First-principles data

## cinnabar-type HgSe
DFT-LDA results
softest optical mode frequency at q = 0 (negative if unstable): 28.71 cm⁻¹

## rhombohedral Ga1 N1 [R3m], +1.6% equibiaxial strain in (0001)
Tersoff (force field) results
E_strained − E_unstrained: 7.502 meV atom⁻¹
average in-plane stress (tensile positive): 6.440 GPa

## gamma-P3N5 [Imm2], at p = 4 GPa
r2SCAN meta-GGA results
remark: without LO-TO splitting
maximum zone-center phonon frequency (no LO-TO splitting): 1204 cm⁻¹

## RuO4 [C2/c], at 6 GPa
rVV10 results
computed minimum direct band gap: 2.094 eV

## 2H-SnS2 [P-3m1], -0.8% equibiaxial strain in (10-10)
DFT-LDA results
E_strained − E_unstrained: 0.955 meV atom⁻¹
average in-plane stress (tensile positive): -0.749 GPa

## orthorhombic Al1 Ga2 Mn3 [Cmmm]
r²SCAN+rVV10 results
density of states within about 0.2 eV of the Fermi energy: 0.443 states/eV per atom
spin polarisation near the Fermi level: -33.82 %
largest single-site spin moment (m_max): 2.971 Bohr magnetons

## monoclinic O2 Sn1 [P2_1]
HISS results
remark: doubtful
computed band gap: 5.17 eV
measured: O2 Sn1 (P42/mnm): band gap 3.6 eV (300 K, optical)

## Sc3Ru2Ga [P4/mmm]
HSE06 hybrid DFT results
softest optical mode frequency at q = 0 (negative if unstable): 107.4 cm⁻¹

## monoclinic Br4 Se4 Ti1 Zr1 [C2]
r²SCAN+D3(BJ) results
V/N: 26.6 A^3/atom

## trigonal Ag1 Cl3 Mg1 [P-31m], +1.2% equibiaxial strain in (11-20)
TASK results
computed minimum direct band gap: 4.830 eV

## Sn3Si2 [Imm2]
DFT (PBEsol) results
V/N: 28.3 A^3/atom

## orthorhombic Al1 As3 In3 Sb1 [Pmm2]
r2SCAN meta-GGA results
computed band gap: 0.42 eV

## orthorhombic Cu1 Ir2 Zn4 [Cmmm]
DFT (PBEsol) results
E_f: -0.20 eV/atom

## rhombohedral Bi2Te3, +3% uniaxial deformation along [11-20]
rVV10 results
V/N: 36.5 A^3/atom
measured: unstrained Bi2Te3 (R-3m): volume 33.95 Å³/atom (diffraction)

## tetragonal Al5 Pt1 Ti1 [P4/mmm]
SCAN results
E_f: -0.67 eV/atom

## rhombohedral Hg1 Mg2 O5 Zn2 [R3m]
HSEsol+SOC results
computed minimum direct band gap: 1.218 eV
hole effective mass (harmonic mean over directions): 1.172 mₑ

## tetragonal Ga2 La1 Ni1 Rh1 [I-4m2], keeping the SrRhNiGa2 lattice
HSE06 hybrid DFT results
density of states within about 0.2 eV of the Fermi energy: 0.511 states/eV per atom

## tetragonal Ca3 Rb1 Sr2 [P4/mmm]
PBEsol+D3(BJ) results
V/N: 46.6 A^3/atom

## tetragonal Bi2 Cs1 Mg2 Na1 [P4mm]
r2SCAN meta-GGA results
E_f: -0.56 eV/atom

## Cd2AsI [I-42d]
PET-MAD-S 1.6 (machine-learned potential) results
V/N: 34.1 A^3/atom

## tetragonal Cs1 Nb1 Se4 Tl2 [I-42m]
r2SCAN meta-GGA results
softest optical mode frequency at q = 0 (negative if unstable): 23.18 cm⁻¹
mean electronic dielectric constant ε_∞: 5.706
mean long-wavelength refractive index: 2.389
optical anisotropy Δn (n_e − n_o): -0.375

## trigonal Ge2 Pb1 Sn1 Te6 [P312]
optB86b-vdW results
V/N: 32.3 A^3/atom

## rhombohedral Cl1 Li4 N1 [R-3m], +1% (0001) biaxial strain, out-of-plane dimension fixed
rev-vdW-DF2 results
CBM effective mass: 0.39 mₑ

## monoclinic Pb1 Se2 Zn1 [Cm]
BEEF-vdW results
E_f: -0.53 eV/atom